Formula, Symmetry, System, observed, Theory, Remark, V/N [Å3/atom]
Ti2Ag, I4/mmm, -, -, DFT-r2SCAN, -, 17.1
H3F2, "P1, no. 1", -, -, vdW-DF-cx, doubtful: it relaxed to a cell whose proportions differ from the given one's by over 8%, 11.5
Ge3S2Se2Te2, "P3m1, no. 156", -, -, r2SCAN+rVV10, -, 23.3
Si4Ge3C, "Cm, no. 8", -, -, DFT-PBEsol, -, 18.1
Cd3S2Te, "Cmc21, no. 36", -, -, Stillinger-Weber (force field), -, 27.6
SrSn2S3, P-3m1, -, -, DFT-PBEsol, -, 25.1
Ti2AuNi3Al2, P-4m2, -, -, r2SCAN+rVV10, -, 13.4
PtSiS, "Pca21, no. 29", -, -, DFT-r2SCAN, -, 16.3
ZnGaAlSO3, "P1, no. 1", -, -, DFT-PBEsol, -, 14.1
MgZn4Se2Te3, "R3m, no. 160", under uniaxial strain of +2% in the [1-100] direction, -, DFT-HSE06, -, 27.7
Cd2MgSeTe2, "C2, no. 5", -, -, optPBE-vdW, -, 28.9
KLiZrF6, P312, -, -, DFT-r2SCAN, -, 15.9
Zn4SeSPo2, "I-4, no. 82", -, -, GAM, -, 28.6
ordered Hf0.5Ti0.5Nb4, "Cmmm, no. 65", -, -, DFT-PBEsol, -, 17.7
WOCl4, "P-1, no. 2", -, WOCl4 (I4): volume 23.94 Å³/atom (diffraction), PET-OMAD-S+D3(BJ) (machine-learned potential), -, 22.2
ZrV2S4Se2, "P-3m1, no. 164", -2.25% biaxial strain parallel to (0001), -, DFT (LDA), doubtful, 17.6